Task: estimate the PBE+U result for Eu2 In1 Si2 in P4/mbm, #127.
Answer: magnetization M 0.00 Bohr magnetons per atom

Task: estimate the PBE+U result for F7 Rb2 V1 in Pmmn, #59.
Answer: magnetization M 0.00 Bohr magnetons per atom

Q: What does RPBE give for Mn5S8 in C2/m?
A: The magnetization M is 0.16 Bohr magnetons per atom.

Q: What does PBE give for Co1 Fe1 Ni1 Pd1 in Pmmm, #47?
A: The magnetization M is 1.40 Bohr magnetons per atom.
Measurements on Co1 Fe1 Ni1 Pd1 (alloy, Fm-3m) find a saturation moment per atom of 1.453 μB (50 K, isothermal magnetization).

Task: estimate the optB86b-vdW result for Cr1 N6 Nb1 Zr4 in P-3m1, #164.
Answer: magnetization M 0.15 Bohr magnetons per atom

Q: What does rSCAN give for Ga4 Mn1 in Im-3m, #229 (+3% uniaxial strain along [111])?
A: The magnetization M is 0.00 Bohr magnetons per atom.

Task: estimate the PBE result for Co1 Ni1 Pd1 in P3m1, #156 (-1% biaxial strain in the (11-20) plane).
Answer: magnetization M 0.93 Bohr magnetons per atom

Q: What does PBE give for O6 Ru1 Sn1 Sr2 in I4/m, #87 (-0.5% biaxial strain in the (100) plane) (remark: not the ground state)?
A: The magnetization M is 0.20 Bohr magnetons per atom.

Task: estimate the PBEsol result for AgLiMnS2 in I-4m2 (remark: not the ground state).
Answer: magnetization M 0.92 Bohr magnetons per atom

Task: estimate the r2SCAN result for Fe3 Ni1 in Fm-3m, #225 (at 12 GPa).
Answer: magnetization M 2.25 Bohr magnetons per atom

Task: estimate the PBE+U result for CdCo2Zn7O10 in P3m1.
Answer: magnetization M 0.30 Bohr magnetons per atom

Q: What does LDA give for hcp Ni (started as hcp)?
A: The magnetization M is 0.60 Bohr magnetons per atom.
Experiment gives Ni (fcc, Fm-3m) a saturation moment per atom of 0.6 μB.

Task: estimate the TPSS result for Mn1 O6 Sr2 Ti1 in Fm-3m, #225.
Answer: magnetization M 0.30 Bohr magnetons per atom

Q: What does r2SCAN give for LiNbO3-type NiTiO3?
A: The magnetization M is 0.00 Bohr magnetons per atom.
Experimentally, NiTiO3 (R-3) has a saturation moment per atom of 0.446 μB (in a saturating field, 1.5 K, pulsed-field magnetisation).

Task: estimate the HSEsol result for O8 Ta1 V3 in Amm2, #38 (+1% uniaxial strain along [010]).
Answer: magnetization M 0.33 Bohr magnetons per atom

Task: estimate the r2SCAN result for In2RuFeO6 in R3 (remark: doubtful).
Answer: magnetization M 0.40 Bohr magnetons per atom

Task: estimate the PBE result for Ga1 Mn2 Si1 in Pmn2_1, #31 (spins ferromagnetic).
Answer: magnetization M 1.06 Bohr magnetons per atom

Q: What does HSEsol give for Co1 Li2 Se2 in P-4m2, #115 (remark: not the ground state)?
A: The magnetization M is 0.60 Bohr magnetons per atom.

Task: estimate the PBEsol result for NaMnAs in P4/nmm.
Answer: magnetization M 0.00 Bohr magnetons per atom

Q: What does PBE give for Co7 Fe1 in Fmmm, #69 (-2% biaxial strain in the (010) plane)?
A: The magnetization M is 1.75 Bohr magnetons per atom.

Q: What does r2SCAN give for Li1 Mn2 O4 in Fd-3m, #227?
A: The magnetization M is 0.71 Bohr magnetons per atom.

Task: estimate the PBEsol result for LiCdCoF6 in P-31c (spins alternating (0001) planes).
Answer: magnetization M 0.00 Bohr magnetons per atom

Task: estimate the revTPSS result for CrZrCN in P4/mmm (on the lattice of VZrCN).
Answer: magnetization M 0.67 Bohr magnetons per atom

Q: What does LDA give for HfTa2Fe in P4/mmm?
A: The magnetization M is 0.10 Bohr magnetons per atom.

Task: estimate the PBEsol result for Co1 Mg1 Te2 in P-4m2, #115 (remark: not the ground state; doubtful).
Answer: magnetization M 0.30 Bohr magnetons per atom

Q: What does WC give for Fe1 O1 in I-4m2, #119 (at 6 GPa)?
A: The magnetization M is 0.00 Bohr magnetons per atom.

Q: What does r2SCAN give for monoclinic Gd2O3 in C2/m, #12 (-1.2% biaxial strain in the (001) plane)?
A: The magnetization M is 2.80 Bohr magnetons per atom.

Task: estimate the PBE result for Co1 O6 Sc2 Sn1 in P-6m2, #187.
Answer: magnetization M 0.33 Bohr magnetons per atom

Task: estimate the LDA result for CrVS4 in P-6m2 (-0.75% biaxial strain in the (0001) plane).
Answer: magnetization M 0.00 Bohr magnetons per atom

Q: What does LDA give for Fe3 Mn1 in P4/mmm, #123?
A: The magnetization M is 1.75 Bohr magnetons per atom.

Task: estimate the PBE+U result for Na1 O6 Sb1 V2 in P4mm, #99.
Answer: magnetization M 0.00 Bohr magnetons per atom

Q: What does r2SCAN give for YMnAl in P4/nmm (on the lattice of YMnSi)?
A: The magnetization M is 0.77 Bohr magnetons per atom.